Simulation summary

1. orthorhombic CsPbBr3 in Pnma: optB88-vdW (remark: it relaxed far from the starting structure) E_f -1.37 eV/atom
2. α-tantalum hemicarbide: BEEF-vdW, with its ensemble's spread E_f -0.60 eV/atom; vs observed: formation enthalpy -51 kcal/mol (298 K)
3. trigonal antimony triiodide: rev-vdW-DF2 E_f -0.33 eV/atom; vs observed: formation enthalpy -100.4 kJ/mol (298 K)
4. B19 TiPt: optB86b-vdW E_f -0.94 eV/atom
5. K3GdF6 in P21/c: r2SCANh E_f -3.55 eV/atom
6. EuPd2Si2 in I4/mmm, #139: revPBE E_f -0.81 eV/atom
7. B2 rhodium aluminide: OFR2 E_f -1.07 eV/atom; vs observed: formation enthalpy -212.7 kJ/mol (powder, direct synthesis calorimetry)
8. LaRh in Cmcm: BLYP E_f -0.90 eV/atom; vs observed: formation enthalpy -113 kJ/mol (298 K, high temperature calorimetry)
9. rocksalt germanium telluride: revPBE E_f -0.06 eV/atom; vs observed: GeTe (R3m): formation enthalpy -49.6 kJ/mol (at 298 K)
10. Re4Si7 in Cm: PBE+D3 E_f -0.51 eV/atom
11. Re2P in Pnma: vdW-DF-cx E_f -0.33 eV/atom
12. UB4 (uranium tetraboride) in P4/mbm, #127: DFT-PBE E_f -0.52 eV/atom; vs observed: formation enthalpy -245.6 kJ/mol (tetragonal, 298 K)